PdCoAuIn [Pmmm, orthorhombic] | vdW-DF-cx | V/N: 16 A^3/atom
Pd2Ge [P4/nmm, tetragonal], biaxial ε_∥ = +1.2%, (001) plane | DFT-PBEsol | V/N: 15 A^3/atom
Zn7S2Te5 [R3m, rhombohedral] | DFT-PBEsol | V/N: 25 A^3/atom
PbGe3Te4 [R3m], at 1 GPa | BEEF-vdW | V/N: 32 A^3/atom
beta-PbO2 [P42/mnm] | DFT (LDA) | V/N: 14 A^3/atom [measured: volume 13.87 Å³/atom (diffraction)]
V5Pb [Cmmm, orthorhombic] | DFT-HSE06 | V/N: 15 A^3/atom
Ga5AlP5As [P3m1, trigonal] | PET-OMAD-S (machine-learned potential) | V/N: 21 A^3/atom
VSnS3Se [Ima2, orthorhombic], biaxial ε_∥ = +1%, (001) plane | DFT-r2SCAN | V/N: 23 A^3/atom